Simulation summary

DFT-HSE06 run on Cu2S3Si (space group Imm2, no. 44) finished: electronic permittivity = 6.77, refractive index = 2.60, birefringence = 0.046, reflectance below the gap = 0.198, electronic polarisability = 16.4 Å³ per formula unit
DFT-HSE06 run on barium metaniobate (BaNb2O6) (space group P-31m, no. 162) finished: electronic permittivity = 3.81, refractive index = 1.95, birefringence = 0.286, reflectance below the gap = 0.104, electronic polarisability = 16.2 Å³ per formula unit
DFT-HSE06 run on Gd3Y13O24 (space group C2) finished: electronic permittivity = 3.54, refractive index = 1.88, birefringence = 0.001, reflectance below the gap = 0.094, electronic polarisability = 66.1 Å³ per formula unit
DFT-r2SCAN run on BrPr3S8Si2 (space group C2/c, no. 15) finished: electronic permittivity = 5.62, ionic permittivity = 7.57, refractive index = 2.37, birefringence = 0.063, reflectance below the gap = 0.165, electronic polarisability = 48.7 Å³ per formula unit
r²SCAN and r²SCAN+rVV10 run on GeMgSe3 (space group P2_1/m, no. 11) (remark: has imaginary modes) finished: electronic permittivity = 6.47, ionic permittivity = 3.34, refractive index = 2.54, birefringence = 0.290, reflectance below the gap = 0.190, electronic polarisability = 20.0 Å³ per formula unit
DFT-r2SCAN run on HgMgS2 (space group R3m, no. 160) finished: electronic permittivity = 5.82, ionic permittivity = 5.94, refractive index = 2.41, birefringence = 0.108, reflectance below the gap = 0.171, electronic polarisability = 14.3 Å³ per formula unit
DFT-HSE06 run on delafossite silver gallate (space group R-3m, no. 166) finished: electronic permittivity = 5.07, refractive index = 2.25, birefringence = 0.086, reflectance below the gap = 0.148, electronic polarisability = 6.58 Å³ per formula unit
r²SCAN and HSE06 run on CaMg2MnS4 (space group I4/mmm, no. 139) finished: electronic permittivity = 5.32, ionic permittivity = 17.4, refractive index = 2.31, birefringence = 0.022, reflectance below the gap = 0.156, electronic polarisability = 21.5 Å³ per formula unit
DFT-r2SCAN run on CaScF5 (space group C2/c) finished: electronic permittivity = 2.11, ionic permittivity = 5.82, refractive index = 1.45, birefringence = 0.039, reflectance below the gap = 0.034, electronic polarisability = 6.95 Å³ per formula unit
r²SCAN+rVV10 and HSE06 run on dicesium tetrabromocuprate (Cs2CuBr4) (space group Pnma, no. 62) finished: electronic permittivity = 3.21, ionic permittivity = 3.51, refractive index = 1.79, birefringence = 0.102, reflectance below the gap = 0.081, electronic polarisability = 25.6 Å³ per formula unit
DFT-HSE06 run on scheelite-type barium tungsten oxide finished: electronic permittivity = 3.16, refractive index = 1.78, birefringence = 0.001, reflectance below the gap = 0.078, electronic polarisability = 10.1 Å³ per formula unit [experiment: refractive index 1.84]
DFT-HSE06 run on LaS4Ta (space group I4_1/amd, no. 141) finished: electronic permittivity = 5.43, refractive index = 2.33, birefringence = 0.240, reflectance below the gap = 0.160, electronic polarisability = 24.0 Å³ per formula unit
DFT-r2SCAN run on BBa2BrO3 (space group P-3m1, no. 164) finished: electronic permittivity = 3.08, ionic permittivity = 5.72, refractive index = 1.75, birefringence = 0.043, reflectance below the gap = 0.075, electronic polarisability = 14.3 Å³ per formula unit
DFT-r2SCAN run on lanthanum dititanate (La2Ti2O7) (space group Cmc2_1, no. 36) finished: electronic permittivity = 5.15, ionic permittivity = 53.2, refractive index = 2.27, birefringence = 0.101, reflectance below the gap = 0.151, electronic polarisability = 19.3 Å³ per formula unit
DFT-r2SCAN run on Ba2O6RhTa (space group P6_3/mmc, no. 194) finished: electronic permittivity = 5.49, ionic permittivity = 19.2, refractive index = 2.34, birefringence = 0.113, reflectance below the gap = 0.161, electronic polarisability = 19.7 Å³ per formula unit
DFT-HSE06 run on yttrium oxide nitrate (YO(NO3)) (space group Pcca, no. 54) finished: electronic permittivity = 3.17, refractive index = 1.78, birefringence = 0.058, reflectance below the gap = 0.079, electronic polarisability = 6.83 Å³ per formula unit
DFT-r2SCAN run on Ba8In8O19 (space group Cm, no. 8) finished: electronic permittivity = 4.39, ionic permittivity = 11.3, refractive index = 2.10, birefringence = 0.063, reflectance below the gap = 0.125, electronic polarisability = 77.0 Å³ per formula unit
DFT-HSE06 run on K4P2PdS8 (space group P-1, no. 2) finished: electronic permittivity = 3.83, refractive index = 1.96, birefringence = 0.277, reflectance below the gap = 0.105, electronic polarisability = 44.0 Å³ per formula unit
DFT-r2SCAN run on GaO3Sc (space group R-3, no. 148) finished: electronic permittivity = 4.26, ionic permittivity = 12.9, refractive index = 2.06, birefringence = 0.061, reflectance below the gap = 0.121, electronic polarisability = 6.61 Å³ per formula unit
r²SCAN and r²SCAN+rVV10 run on HgSe2Zn (space group I-42d, no. 122) finished: electronic permittivity = 8.96, ionic permittivity = 7.07, refractive index = 2.99, birefringence = 0.040, reflectance below the gap = 0.249, electronic polarisability = 17.6 Å³ per formula unit
r²SCAN and r²SCAN+rVV10 run on cryolite-type sodium yttrium chloride finished: electronic permittivity = 2.69, refractive index = 1.64, birefringence = 0.010, reflectance below the gap = 0.059, electronic polarisability = 20.9 Å³ per formula unit, highest polar longitudinal frequency = 318 cm-1
DFT-HSE06 run on orthorhombic silicon diphosphide (space group Pbam, no. 55) finished: electronic permittivity = 8.17, refractive index = 2.86, birefringence = 0.513, reflectance below the gap = 0.232, electronic polarisability = 10.4 Å³ per formula unit
DFT-r2SCAN run on Ta2Ru3Sn2 (space group R3m) finished: electronic permittivity = 24.7, ionic permittivity = 24.5, refractive index = 4.97, birefringence = 0.159, reflectance below the gap = 0.442, electronic polarisability = 25.9 Å³ per formula unit
r²SCAN and r²SCAN+rVV10 run on K2Se3Sn (space group P-1, no. 2) finished: electronic permittivity = 4.31, ionic permittivity = 3.23, refractive index = 2.08, birefringence = 0.142, reflectance below the gap = 0.123, electronic polarisability = 24.4 Å³ per formula unit
DFT-HSE06 run on BaO2Sn (space group P2_1/c, no. 14) finished: electronic permittivity = 4.84, refractive index = 2.20, birefringence = 0.101, reflectance below the gap = 0.141, electronic polarisability = 10.6 Å³ per formula unit
DFT-r2SCAN run on Ba4O15Sn5Sr (space group P4/mmm, no. 123) finished: electronic permittivity = 4.25, ionic permittivity = 18.1, refractive index = 2.06, birefringence = 0.001, reflectance below the gap = 0.120, electronic polarisability = 43.3 Å³ per formula unit
DFT-HSE06 run on CaS7Y4 (space group Cm, no. 8) finished: electronic permittivity = 5.73, refractive index = 2.39, birefringence = 0.103, reflectance below the gap = 0.169, electronic polarisability = 40.6 Å³ per formula unit
DFT-HSE06 run on O7SrV3 (space group Pmmn, no. 59) finished: electronic permittivity = 3.50, refractive index = 1.87, birefringence = 0.036, reflectance below the gap = 0.092, electronic polarisability = 16.2 Å³ per formula unit
DFT-r2SCAN run on ilmenite-type lithium metatantalate finished: electronic permittivity = 3.88, ionic permittivity = 15.4, refractive index = 1.97, birefringence = 0.324, reflectance below the gap = 0.107, electronic polarisability = 6.53 Å³ per formula unit [experiment: LiTaO3 (R3c): electronic permittivity 4.73 (single crystal, at 500 nm, in the basal plane, square of index near 500 nm, not long-wavelength limit), refractive index 2.176 (single crystal, n0), size of the birefringence 0.006 (single crystal, at 589 nm)]
DFT-r2SCAN run on X2-scandium monosilicate (space group C2/c, no. 15) finished: electronic permittivity = 3.62, ionic permittivity = 9.71, refractive index = 1.90, birefringence = 0.030, reflectance below the gap = 0.097, electronic polarisability = 10.4 Å³ per formula unit [experiment: refractive index 1.86 (monoclinic C2/c, single crystal, greatest principal value)]
r²SCAN+U and HSE06 run on CaF5Mn (space group C2/c, no. 15) finished: electronic permittivity = 2.16, ionic permittivity = 3.64, refractive index = 1.47, birefringence = 0.058, reflectance below the gap = 0.036, electronic polarisability = 6.76 Å³ per formula unit
DFT-r2SCAN run on B6O18ScSr6Y (space group R-3, no. 148) finished: electronic permittivity = 3.08, ionic permittivity = 8.00, refractive index = 1.76, birefringence = 0.029, reflectance below the gap = 0.075, electronic polarisability = 39.3 Å³ per formula unit